DFT results

Calculations on AuSbS₂ (C2/m) with PBE yield a theoretical VBM–CBM gap of 0.00 eV. With PBE+D3(BJ), we obtain for ZrHfS₃Se (P3m1) ([0001] axis strained uniaxially by +1%) a mean ε_trans of -0.050 %. With PBE, we obtain for Ni₂RhHoGe₂ (Cmmm) a mean atomic volume of 15.6 Å³ per atom. With PBE+U, we obtain for GdPt2GeSi (P4/nmm) a mean atomic volume of 18.4 Å³ per atom. Experimentally, InTe (I4/mcm) has a band gap of 0.22 eV (polycrystal, optical absorption). Calculations on InTe (R3m) with HSE06@PBE yield a theoretical VBM–CBM gap of 0.66 eV. Calculations on ScTaInC (P63mc) (-0.8% biaxial strain in the (0001) plane) with PBEsol yield a perpendicular strain ε⊥ along the (0001) normal of 0.404 %. With rSCAN, we obtain for TiTa₂C₃ (I4/mmm) a theoretical VBM–CBM gap of 0.00 eV. Calculations on alpha-stannous oxide (P4/nmm) ([001] axis strained uniaxially by +0.8%) with PBE+D3(BJ) yield a mean ε_trans of -0.059 %. With RPBE, we obtain for ordered Sc₀.₅Al₀.₅N (P4/mmm) ([100] axis strained uniaxially by +1%) a theoretical smallest valence-to-conduction band gap at the same k-point of 0.792 eV. Calculations on Mo4SSeTe6 (Pm) with MACE-MPA-0+D3(BJ) (machine-learned potential) yield a bulk modulus B of 44 GPa. Calculations on a sheet of NdLaBr4 with HSEsol (remark: doubtful: this k-mesh is coarse for a metal) yield a work function of 3.76 eV. With r2SCAN, we obtain for Ni₂AsO₅ (I4₁/amd) a net magnetization of 0.38 μB/atom. Measurements on InAs (F-43m) find a formation enthalpy of -0.304 eV/atom (298 K). Calculations on zinc-blende InAs (F-43m) with PBEsol yield an E_f of -0.20 eV per atom. Calculations on PbSi2C3 (P63mc) (-3% biaxial strain in the (11-20) plane) with PBEsol yield a mean atomic volume of 12.1 Å³ per atom. With r2SCAN, we obtain for TlGaSb2 (P-4m2) a min. optical phonon freq. at Γ (imag. as negative) of 10.94 1/cm. Calculations on ordered Sn₀.₂₅Ge₀.₃₇₅Si₀.₃₇₅ (Cm) with GFN1-xTB (tight binding) yield a min. optical phonon freq. at Γ (imag. as negative) of 34.02 1/cm. Calculations on Zn₂Cd₂MgS₅ (C2/m) with MACE-MPA-0 (machine-learned potential) yield an E_f of -0.66 eV per atom. With PBE, we obtain for ordered Ta₀.₅Nb₀.₅N (P6̄) ([0001] axis strained uniaxially by -1.5%) a mean ε_trans of 0.313 %. With PBEsol, we obtain for SrPbZr2O6 (Pmm2) (+0.5% uniaxial strain along [010]) a mean atomic volume of 14.4 Å³ per atom. With PET-OMat-S (machine-learned potential), we obtain for In2AlP2As (P3m1) a mean atomic volume of 25.4 Å³ per atom. Calculations on B₄N₃P (Pmm2) with PBE+D3(BJ) yield a mean atomic volume of 10.4 Å³ per atom. With MACE-MPA-0 (machine-learned potential), we obtain for ordered BaTe₀.₂₅Se₀.₇₅ (Pm3̄m) a min. optical phonon freq. at Γ (imag. as negative) of 45.40 1/cm. With PBE, we obtain for Ru₂NbSr₃O₉ (Cmmm) a density of electronic states g(E) within roughly 0.4 eV on either side of the Fermi level of 0.357 states/eV per atom, a degree of spin polarisation around EF of -39.64 % and a largest on-site spin moment of 1.045 μ_B. With LDA, we obtain for ordered AlSe₀.₈₇₅S₀.₁₂₅ (P3m1) a theoretical VBM–CBM gap of 1.06 eV. With PBE, we obtain for ordered Al₀.₇₅Ga₀.₂₅P (P4̄3m) ((111) plane strained biaxially by +0.8%) a reciprocal of the direction-averaged inverse hole effective mass of 0.311 m0, a ΔE vs. the undeformed cell of 1.423 meV per atom and an average in-plane stress (tensile positive) of 1.451 GPa. Calculations on ZrSiCSn (Pmm2) with PBE yield a mean atomic volume of 18.8 Å³ per atom. Calculations on lead nickel tungstate (Pb₂NiWO₆) (Fm3̄m) ([001] axis strained uniaxially by -2%) with PBEsol (remark: doubtful) yield a CBM effective mass of 0.70 m0. With PBE, we obtain for MnCoNi6 (P4/mmm) (-1.5% uniaxial strain along [001]) a net magnetization of 1.12 μB/atom. In the lab, AlSb (F-43m) shows a smallest direct gap of 2.27 eV (300 K). With PBE, we obtain for wurtzite aluminium antimonide (P6₃mc) a theoretical smallest valence-to-conduction band gap at the same k-point of 0.933 eV. Calculations on Zn2SSe (R-3m) with r2SCAN yield a mean atomic volume of 17.5 Å³ per atom. Calculations on Bi₂HgSrBa (P3m1) with PET-OMAD-S (machine-learned potential) yield a bulk modulus B of 31 GPa. Calculations on TlLuPI (R3m) with TASK yield a theoretical smallest valence-to-conduction band gap at the same k-point of 3.317 eV.